Simulation summary

Fe2Co7Al2B8(001) surface in I-4m2, #119 / r2SCAN meta-GGA / surface energy γ: 2.15 J m⁻²
Ir6Pb2Bi3S2 in R-3m, #166 / r2SCAN meta-GGA / E_form: 0.09 eV per atom
V2C(101) surface in Pnma, #62 / r2SCAN meta-GGA / electron work function: 3.80 eV
ZnB4S7 in C2, #5 / a fit to the RPA's screening (on r²SCAN's bands) / inverse screening length: 1.36 Å⁻¹
In14O15 in Cm, #8 / r²SCANh / V/N: 17.8 A^3/atom
CsSr2LaNi8P8 in P4mm, #99 / r2SCAN meta-GGA / current spin polarization P (majority minus minority): 0.00 % / lowest plasma frequency ωp along any direction: 0.60 eV / largest plasma energy ħω_p along any direction: 4.95 eV / resistivity–mean free path product: 13.6 10⁻¹⁶ Ω m² / resistivity × electron MFP, best axis: 9.2 10⁻¹⁶ Ω m² / ρλ along the worst axis: 431.2 10⁻¹⁶ Ω m²
Fe5Co4Al in Amm2, #38 / r2SCAN meta-GGA / ρ_calc: 7.90 g/cm3 / formation energy ΔEcp relative to the most competing phases: 16 meV atom⁻¹ / E_coh per atom: 4.81 eV per atom
PbSe in I41/amd, #141 / r²SCAN+rVV10 / V/N: 28.5 A^3/atom; vs measured: PbSe (Fm-3m): volume = 28.45 Å³/atom (120 K, diffraction)